NaLaZr₂O₆ (Imm2) was studied in PBE, where its calculated band-gap energy equals 3.75 eV. PbSiC₂ (P3m1) ((101̄0) in-plane biaxial strain of -1.5%) was studied in GW (G0W0@PBE), where its calculated band-gap energy equals 1.21 eV. AgFeO₂ (R3̄m) was studied in PBE, where its calculated band-gap energy equals 0.00 eV. When it is measured, the optical gap is 1.82 eV (3-layer polytype, powder, diffuse reflectance). Within HSE06@PBE, CsKHCl (P4mm) is found to have a calculated band-gap energy of 3.94 eV. Within HSEsol, Zn₃S₂Se (P6₃mc) is found to have a calculated band-gap energy of 2.65 eV. Within SCC-DFTB+LJ (tight binding), an atomically thin sheet of C (biaxial strain ε∥ = -1.2%) is found to have a calculated band-gap energy of 0.00 eV. Within optB86b-vdW, Pt4SiGe (P-6m2) is found to have a calculated band-gap energy of 0.00 eV. An atomically thin sheet of TiSSe (lattice parameters set to SnSSe values) was studied in WC, where its calculated band-gap energy equals 0.32 eV. Within HSE06, Sr₂OI₂ (Cmmm) (lattice parameters set to Ba₂OI₂ values) is found to have a calculated band-gap energy of 3.24 eV. Within PBEsol0, AgCNS (P6₃mc) is found to have a calculated band-gap energy of 3.69 eV. When AgCNS (C2/c) is measured, the band gap is 3.4 eV (powder, nanostructure, diffuse reflectance). Cs₂AgInCl₆ (Fm3̄m) (lattice parameters set to Cs₂AgInBr₆ values) was studied in HSE06, where its calculated band-gap energy equals 2.77 eV. ordered SnZr₀.₅Ti₀.₅O₃ (P4mm) was studied in LAK, where its calculated band-gap energy equals 1.37 eV. Within HSE06+D3(BJ), LiBiGe₂O₆ (P4/mmm) (at p = 9 GPa) is found to have a calculated band-gap energy of 2.84 eV. Within r2SCAN, Pb₅C₃Ge₂ (P3m1) (at p = 0.5 GPa) is found to have a calculated band-gap energy of 0.00 eV. Ge₂SbAsTe₅ (P3m1) ((0001) in-plane biaxial strain of -0.5%) was studied in PBE, where its calculated band-gap energy equals 0.15 eV. Within HSE06@PBE, ordered K₀.₅Li₀.₅BiO₃ (R3) is found to have a calculated band-gap energy of 0.94 eV.